Calculated properties

[r²SCAN] CdCu2GeTe2S2 (C2): lattice thermal conductivity in its best direction at 300 K by the Boltzmann equation in r2SCAN = 3.84 W/(m K)
[B3LYP] CdAg2SiTeS3 (Cm): electronic permittivity = 6.04, lowest optical vibration at Γ = 40 cm⁻¹, highest vibration at Γ, with the longitudinal shift = 501 cm⁻¹
[HSE06] Nb3TeI7 (R3m): calculated least direct gap = 1.34 eV
[r²SCAN] Sc5Li3S8 (R-3m): volume = 17.6 Å³/atom
[HSE06] perovskite ZrLaO2N: calculated least direct gap = 2.84 eV; vs experimental value: band gap 2.8 eV
[r²SCAN] Ir2EuSi2(001) (I4/mmm): surface energy = 1.41 J/m2
[TASK] ordered In1.5Ga0.5O3 (R-3): calculated excess of the least direct gap over the band gap in TASK = 0.09 eV
[r2SCAN0] AlSc3O6 (R-3): calculated band gap = 7.46 eV
[derived from AMSET without the carriers' screening of phonons (r2SCAN's bands fitted to HSE06's, with spin-orbit coupling), and from the phonons' Boltzmann equation (r2SCAN+rVV10)] zinc-blende CdS (F-43m): peak figure of merit with electrons at 600 K for the lattice scaled from 300 K = 0.0405
[r2SCAN+U] PdNiF6(01-12) (R-3): ionization energy = 9.34 eV
[r²SCAN] NaSbTe2 (R-3m): calculated Kane energy of the transition across the least direct gap = 0.71 eV
[HSE06] NaInTi(PO4)2(SO4) (Cc): calculated band gap = 4.11 eV